Calculated properties

SrCr2As2 in I4/mmm (+2.4% uniaxial strain along [001]) was studied in r²SCAN (remark: doubtful: it relaxed to a cell whose proportions differ from the given one's by over 8%), where its density of states within about 0.2 eV of the Fermi energy equals 0.684 states/eV per atom, its maximum local spin moment equals 3.404 Bohr magnetons, its E_strained − E_unstrained equals 0.348 meV/atom and its σ_uniaxial (tensile > 0) equals 0.157 GPa. Experimentally, SrCr2As2 (I4/mmm) has an ordered moment of 1.9 μB (for Cr, give or take 0.1, at 12 K, by neutron diffraction, on a polycrystal). Tl2SnGeCl6 in Pm, #6 was studied in r²SCAN, where its average nearest-neighbor distance at the 7-coordinate Tl site equals 3.359 Å.